Crystal; Symmetry; System; Method; Remark; Bulk modulus [GPa]; observed
Hf4Ti3C3N4; I4mm; -; PET-OMat-S (machine-learned potential); -; 247; -
TlAlPAs; P3m1; -; SevenNet-0 (machine-learned potential); -; 59; -
cesium iodide; Pm-3m; lattice fixed to that of TlI; LDA; -; 51; unstrained CsI (B2 (CsCl-type), Pm-3m): bulk modulus 11.9 GPa
ordered Sc0.5Ga0.25Al0.25N; Imm2; -; PET-MAD-S 1.6 (machine-learned potential); -; 208; -
In2GaP3; I-4m2; -; PET-OMat-S+D3(BJ) (machine-learned potential); -; 70; -
Mg4ScNbO8; I-4; -; SevenNet-l3i5 (machine-learned potential); -; 84; -
SrGaSO2; P4/mmm; -; PET-OMat-S (machine-learned potential); -; 92; -
SiMoN2; R-3m; -; PET-OMAD-S (machine-learned potential); -; 313; -
TaNbN; P4/nmm; -; PBE; -; 255; -
ordered ZnSe0.5Te0.5; R3m; -; PBEsol; -; 56; -
Pb2RuSnO6; C2/m; -; MACE-MPA-0 (machine-learned potential); -; 136; -
wurtzite gallium arsenide; P6_3mc; lattice fixed to that of AlAs; PBEsol; -; 65; unstrained GaAs (cubic, F-43m): bulk modulus 75 GPa
barium aluminum niobate; Fm-3m; -; PBEsol; -; 173; -
ordered Cd0.2Mg0.8S0.2Se0.8; Imm2; -; PET-OMat-S (machine-learned potential); -; 47; -
PbSrHf2O6; Pmm2; -; MACE-MPA-0 (machine-learned potential); -; 149; -
ordered In0.25Ga0.25Al0.5Sb; Pm; -; PET-MAD-S 1.6 (machine-learned potential); -; 48; -
ordered Sn0.5Ge0.5Te; Pmc2_1; -; rVV10; -; 24; -
HfPtSi; F-43m; -; r2SCAN; -; 174; -
Cu2ScAlO4; P-3m1; -; SevenNet-l3i5 (machine-learned potential); -; 148; -
ordered HgTe0.25Se0.75; P-43m; -; PET-OMAD-S (machine-learned potential); -; 47; -
Sr2ZrMnO6; P4/mmm; -; PET-OMat-S (machine-learned potential); not the ground state; 139; -
AlGa2N2As; I-4m2; -; MACE-MPA-0 (machine-learned potential); doubtful: it relaxed to a cell whose proportions differ from the given one's by over 8%; 76; -
NbRuMo; P3m1; -; MACE-MPA-0 (machine-learned potential); -; 264; -
PbSnCl4; R-3m; -; rev-vdW-DF2; -; 19; -
VMoC2; P4/mmm; on the lattice of VNbC2; PBEsol; -; 274; -
selenium; Pmma; -; PBEsol; -; 50; Se (hexagonal, P3121): bulk modulus 9.1 GPa (298 K)
gallium phosphide; -; lattice fixed to that of GaAs; LAK; -; 46; unstrained GaP (F-43m): bulk modulus 88.7 GPa
Al2GaAs3; I-4m2; -; PBEsol; -; 71; -
Ti2V2Si3Hf; Pmmm; -; PET-OMat-S (machine-learned potential); -; 146; -
ordered BeSe0.25S0.75; P-43m; -; PBEsol; -; 92; -
rocksalt tantalum carbide; -; -; LDA; -; 361; bulk modulus 330 GPa (298 K, isothermal)
NaMgNdHg; F-43m; -; PBEsol; not the ground state; 31; -